magnesium monosulfide [R3m] by r2SCAN+D3(BJ) → volume 22 Å³ per atom; vs observed: MgS (Fm-3m): volume = 17.61 Å³/atom (diffraction)
C$_3$MoN$_3$Nb$_5$ [P3m1] by GGA-PBE → formation energy -0.7 eV per atom
wurtzite indium monobismuthide by GGA-PBEsol (remark: doubtful) → density of states within about 0.2 eV of the Fermi level 0.045 states/eV per atom
Mg$_3$O$_5$Zn$_2$ [R$\bar{3}$m], -1.5% uniaxial strain along [0001] by SevenNet-l3i5 (machine-learned potential) → volume 10 Å³ per atom
Au$_2$ClI$_5$Rb$_2$ [Cm] by HSE06@PBE → calculated smallest direct gap 1.134 eV
BiNbO$_6$Pb$_2$ [Pmm2] by rVV10 → calculated band gap 1.3 eV
Ga$_2$NP [P3m1], at 5 GPa by GGA-PBEsol → density of states within about 0.2 eV of the Fermi level 0.080 states/eV per atom
TiSiC2 [P3m1], -1.5% biaxial strain in the (11-20) plane, other dimensions held by MACE-MPA-0+D3(BJ) (machine-learned potential) → energy relative to the unstrained cell 7.038 meV/atom, mean in-plane stress, positive in tension -6.766 GPa
GaIn$_3$P$_4$ [P$\bar{4}$3m] by HSE06@PBE → calculated band gap 1.6 eV; vs observed: In0.75Ga0.25P (P63mc): band gap = 1.6 eV (nanostructure, 10 K, photoluminescence assigned to band-to-band emission)
CdCl$_4$Mg, two-dimensional crystal, +1.5% biaxial strain in its plane by HSE06@PBE → ionization energy 8.9 eV
sodium zinc antimonide [P4/nmm] by PET-OMAD-S (machine-learned potential) → volume 24 Å³ per atom; vs observed: volume = 24.61 Å³/atom (diffraction)
TiTa [Cmmm], +1% biaxial strain in the (001) plane by GGA-PBEsol → lowest optical phonon at the zone centre (negative if imaginary) -47.89 cm⁻¹